Calculated properties

Task: estimate the MACE-MPA-0 (machine-learned potential) result for Ir6RuTi [P4/mmm, no. 123].
Answer: enthalpy of formation -0.35 eV per atom

Task: estimate the DFT-PBEsol result for Li4TiSnN4 [C2/m].
Answer: harmonic average of the effective mass of holes over crystal directions 0.557 mₑ, G_VRH 100.8 GPa, Young's modulus (Voigt–Reuss–Hill average) 239.2 GPa, ω_max(Γ) of the simulation cell 635.0 cm⁻¹, Poisson's ratio (Voigt–Reuss–Hill average) 0.187 and longitudinal wave speed c_L in a polycrystal 7.680 km/s

Task: estimate the mBEEF result for BiCdInMg [Pmmm, no. 47] (-0.8% uniaxial strain along [001]).
Answer: volume 24.9 A^3/atom

Task: estimate the OFR2 result for N3Ta2Zr [Ima2, no. 46] (remark: doubtful: it includes the strain energy of another functional's geometry).
Answer: enthalpy of formation -1.54 eV per atom

Task: estimate the DFT (r2SCAN) result for Al2AsIn3N4 [R3m, no. 160] (-2% biaxial strain in the (10-10) plane).
Answer: volume 15.3 A^3/atom

Q: What does hybrid DFT (HSE06) give for B2 CoFe?
A: The computed band gap is 0.00 eV.
Experiment gives CoFe (phase not stated) a band gap of 0 eV (metallic, no gap).

Q: What does PET-OMat-S (machine-learned potential) give for ordered NaCl0.5I0.5 [I-42d, no. 122]?
A: The elastic stiffness c44 is 4.47 GPa, the ω_max(Γ) of the simulation cell is 187.8 cm⁻¹, the Poisson's ratio (Voigt–Reuss–Hill average) is 0.408, the longitudinal wave speed c_L in a polycrystal is 2.650 km/s, the transverse elastic wave velocity in the polycrystal is 1.046 km/s and the Debye temperature from elastic constants is 105.6 K.

Task: estimate the DFT (r2SCAN) result for BaCuSn3 [I4mm, no. 107] (+0.5% biaxial strain in the (100) plane).
Answer: lowest optical-branch frequency at the BZ center (negative for an imaginary mode) 66.70 cm⁻¹

Task: estimate the vdW-DF-cx result for cubic perovskite O3SiSr.
Answer: computed band gap 2.99 eV

Task: estimate the PET-MAD-S 1.6 (machine-learned potential) result for rhombohedral GeTe (at 1.5 GPa).
Answer: volume 26.6 A^3/atom
Measurements on GeTe (Fm-3m) at ambient pressure find a volume of 26.81 Å³/atom (diffraction).

Task: estimate the DFT-PBEsol result for ordered FeSn0.5Si1.5 [I4mm, no. 107].
Answer: volume 13.7 A^3/atom

Task: estimate the r²SCAN+D4 result for BN4PSi [R3, no. 146] (+4.5% biaxial strain in the (10-10) plane).
Answer: static dielectric constant κ 6.6

Q: What does BLYP give for ZrTiGe [P-62m]?
A: The DOS near E_F (about ±0.2 eV) is 0.726 states/eV per atom.

Task: estimate the DFT-PBEsol result for P2ScTa [R-3m, no. 166] (remark: without LO-TO splitting).
Answer: highest Γ-point phonon frequency 375 cm⁻¹

Task: estimate the DFT-PBEsol result for BrHILi [Pm, no. 6].
Answer: computed min. direct gap 3.132 eV

Task: estimate the r²SCAN+SOC result for L12 Fe3Pt [Pm-3m] (+3% biaxial strain in the (111) plane, other dimensions held).
Answer: computed band gap 0.00 eV

Q: What does DFT-PBEsol give for AlBaMg [I4/mmm, no. 139] (-2% uniaxial strain along [110])?
A: The DOS near E_F (about ±0.2 eV) is 0.705 states/eV per atom, the energy relative to the unstrained structure is 1.609 meV atom⁻¹ and the longitudinal stress in uniaxial tension (+) or compression (−) is -0.842 GPa.

Q: What does DFT-PBEsol give for LuIr2 [Fd-3m]?
A: The DOS near E_F (about ±0.2 eV) is 0.659 states/eV per atom, the orientationally averaged unscreened plasma frequency is 2.601 eV and the mean ρ_0 × λ over crystal directions is 22.48 10⁻¹⁶ Ω m².

Q: What does DFT-PBEsol give for LaSc3 [P-6m2, no. 187]?
A: The computed band gap is 0.00 eV.

Q: What does LDA+U give for CaLi2O4Ti [I-42m, no. 121]?
A: The harmonic average of the effective mass of holes over crystal directions is 2.463 mₑ, the G_VRH is 35.70 GPa, the Young's modulus (Voigt–Reuss–Hill average) is 95.66 GPa, the elastic stiffness c11 is 248.6 GPa and the elastic stiffness c12 is 55.82 GPa.

Task: estimate the DFT (LDA) result for BaPb3O4 [I4mm] (+1.5% uniaxial strain along [100]).
Answer: average ε_∞ 5.987 and directionally averaged long-wavelength refractive index 2.447

Task: estimate the DFT (r2SCAN) result for Li2O3Pd [C2/m, no. 12] (remark: without LO-TO splitting).
Answer: highest Γ-point phonon frequency 588 cm⁻¹

Q: What does DFT (r2SCAN) give for BaCu3O5Sr [Amm2, no. 38] (-3% biaxial strain in the (001) plane, other dimensions held)?
A: The computed band gap is 0.00 eV.

Task: estimate the hybrid DFT (HSE06) result for Li2NaO3 [R32, no. 155].
Answer: effective mass of electrons 0.69 mₑ

Task: estimate the hybrid DFT (HSE06) result for AlGeP [P3m1, no. 156].
Answer: enthalpy of formation -0.43 eV per atom

Q: What does DFT (r2SCAN) give for AuF6Rb [R-3, no. 148]?
A: The harmonic average of the effective mass of holes over crystal directions is 4.589 mₑ.

Task: estimate the PET-OMat-S (machine-learned potential) result for Mg3ZnCd [Imm2] (at 2 GPa).
Answer: volume 20.5 A^3/atom

Q: What does DFT (r2SCAN) give for TiIr2Al [Fm-3m] (remark: without LO-TO splitting)?
A: The highest Γ-point phonon frequency is 313 cm⁻¹.

Q: What does DFT (r2SCAN) give for α-cristobalite GeO2 [P41212, no. 92] (+2.25% uniaxial strain along [100])?
A: The volume is 15.0 A^3/atom.
In the lab, unstrained GeO2 (P42/mnm) shows a volume of 9.21 Å³/atom (diffraction).

Task: estimate the hybrid DFT (HSE06) result for AgAu5 [Cmmm, no. 65] (+0.5% uniaxial strain along [010]).
Answer: volume 17.6 A^3/atom

Q: What does evGW0@r²SCAN give for CaPb3Te4 [Cmmm, no. 65]?
A: The computed min. direct gap is 1.318 eV.

Q: What does r²SCAN+rVV10 give for AgCu3 [I4/mmm, no. 139]?
A: The DOS near E_F (about ±0.2 eV) is 0.277 states/eV per atom and the mean Fermi speed is 11.54 10⁵ m/s.